the hafnium zirconium iron arsenide Hf4Zr2FeAs2 [Amm2] was studied in SOGGA, where its cell volume per atom equals 18.2 Å³ per atom.

Ba2ZnTeO6 [R-3m] was studied in HSE06, where its a equals 5.829 angstrom, its lattice parameter c equals 28.72 angstrom, its ρ equals 6.646 g cm⁻³ and its average distance from each atom to its closest neighbor equals 2.115 angstrom. Measurements on it find a = 5.824, c = 28.692 Å (12-layer polytype, powder, 295 K, X-ray diffraction).